Simulation summary

- HfMo2CN2 [I4mm], on the lattice of HfNb2CN2: HSE06 theoretical band gap 0.00 eV
- 9R-barium ruthenate [No. 166], -3.6% uniaxial deformation along [112̄0]: PET-OMat-S (machine-learned potential) volume 14.0 Å³/atom [lab value: unstrained BaRuO3 (R-3m): volume 13.78 Å³/atom (diffraction)]
- Mo1 N4 V3 [No. 187]: r2SCAN resistivity from phonons at 300 K (in the basal plane) 11.97 μΩ cm, resistivity from phonons at 300 K (along c) 8.744 μΩ cm, electron-phonon coupling constant λ 0.133, electrons' mean free path at 300 K 16.70 nm
- Al2 Ru1 Ti1 [No. 216]: r2SCAN bulk modulus 175 GPa
- As1 Ga2 Lu2 P2 Sb1 [No. 3]: N12 volume 22.3 Å³/atom
- Hf1 O8 Sn3 [No. 115], -1.5% uniaxial deformation along [001]: HSE06 theoretical smallest direct gap 4.295 eV
- Cd1 Hg1 S4 Zn2 [No. 160]: MACE-MPA-0 (machine-learned potential) elastic constant C44 18.56 GPa, Poisson's ratio (Hill average) 0.332, longitudinal speed of sound in a polycrystal 4.102 km/s, transverse speed of sound in a polycrystal 2.057 km/s, elastic Debye temperature 240.4 K
- Au5 In1 [No. 187]: PBEsol density of states within about 0.2 eV of the Fermi level 0.294 states/eV per atom, Drude plasma energy (mean over directions) 7.520 eV, Drude plasma energy (in the basal plane) 7.232 eV, Drude plasma energy (along c) 8.067 eV, resistivity times mean free path, ρλ (mean over directions) 10.58 10⁻¹⁶ Ω m², resistivity times mean free path, ρλ (in the basal plane) 10.60 10⁻¹⁶ Ω m²
- Sr2CdO2ClBr [I4mm]: MACE-MPA-0 (machine-learned potential) (remark: without LO-TO splitting) highest zone-center phonon 540 cm-1
- Hg7 Se6 Te1 [No. 160], 1 GPa: r2SCAN lowest optical phonon at the zone centre (negative if imaginary) 11.95 cm⁻¹
- La1 Lu1 Se3 [No. 62]: HSE06 (remark: without LO-TO splitting) highest zone-center phonon 206 cm-1
- Dy1 Fe2 O6 [No. 162]: TASK density of states within about 0.2 eV of the Fermi level 0.565 states/eV per atom, spin polarisation near the Fermi level 99.76 %, largest spin moment on one atom 4.870 μB
- Hf2ZrN [Cmmm], +2.4% uniaxial strain along [010]: r2SCAN longest distance from N to its first shell of neighbours 2.408 Å, mean transverse strain -0.553 %
- In1 N2 Ti4 Zn1 [No. 187], -3% [11̄00] uniaxial strain, lateral dimensions fixed: PET-MAD-S 1.6 (machine-learned potential) energy relative to the unstrained cell 10.40 meV/atom, uniaxial stress, positive in tension -8.280 GPa
- As3 Cd2 K1 Mg2 [No. 166]: r2SCAN lowest optical phonon at the zone centre (negative if imaginary) 44.87 cm⁻¹
- Ba6 S1 Se3 Te2 [No. 12]: PBEsol formation energy -1.97 eV/atom
- Ca1 O1 S3 Sb2 [No. 8]: SevenNet-l3i5 (machine-learned potential) (remark: without LO-TO splitting) highest zone-center phonon 543 cm-1
- RbK2TeH [P4/mmm]: r2SCAN hole mass (harmonic mean over directions) 0.919 m_e
- C15 TiCo2 [Fd-3m], +3.6% shear strain between [001] and [110]: HSE06 density of states within about 0.2 eV of the Fermi level 0.921 states/eV per atom, energy relative to the unstrained cell 2.407 meV/atom, shear stress 3.107 GPa
- Ag1 Cu5 Ru2 [No. 123]: r2SCAN volume 12.9 Å³/atom
- Au1 Ba1 Sb1 Sr1 [No. 216]: PBEsol bulk modulus 40 GPa
- Ba1 Ga2 Te4 [No. 125]: PBEsol (remark: doubtful: the gap is so narrow that the bands may be inverted) electron effective mass 0.20 m_e
- Ga2S2Te [R3m], on the lattice of Sb2S2Te: LAK (remark: doubtful: so small a gap may close between the k-points) theoretical band gap 0.04 eV
- Be1 Se4 Zn3 [No. 6], +1.6% (010) biaxial strain: PBEsol (remark: without LO-TO splitting) highest zone-center phonon 460 cm-1
- Pb2 S3 Zn1 [No. 12]: SevenNet-l3i5 (machine-learned potential) (remark: without LO-TO splitting) highest zone-center phonon 327 cm-1
- B1 calcium oxide, -1% (110) biaxial strain: BLYP+D3 energy relative to the unstrained cell 2.186 meV/atom, mean in-plane stress, positive in tension -2.536 GPa
- FeN4 [P-1], -1% biaxial strain in the (001) plane: PBEsol+DMFT largest lasting moment of a d shell in the paramagnet 0.235 μB, largest instantaneous moment of a d shell 1.328 μB, mass enhancement of the quasiparticles 1.413
- ordered Ge₀.₁Si₀.₉ [No. 160]: HISS theoretical smallest direct gap 2.498 eV, hole mass (harmonic mean over directions) 0.221 m_e
- Al1 Hf1 Ir1 Sr1 [No. 216]: BEEF-vdW lowest optical phonon at the zone centre (negative if imaginary) 103.3 cm⁻¹, onset of strong absorption (10 per μm) 1.277 eV, reflectance at 589 nm 63.09 %, refractive index at 589 nm 4.646, extinction coefficient at 589 nm 4.297, refractive index at 193 nm 1.274
- Ca2 Ga1 Sn1 [No. 123]: LDA theoretical band gap 0.00 eV
- Sc2Ru3Ga [Cmmm], on the lattice of Sc2Ru3Sn: HSE12s theoretical band gap 0.00 eV
- Ca6 S2 Se3 Te1 [No. 12]: r2SCAN mean distance from Te to its 6 nearest neighbours 3.068 Å, mean distance from S to its 6 nearest neighbours 2.913 Å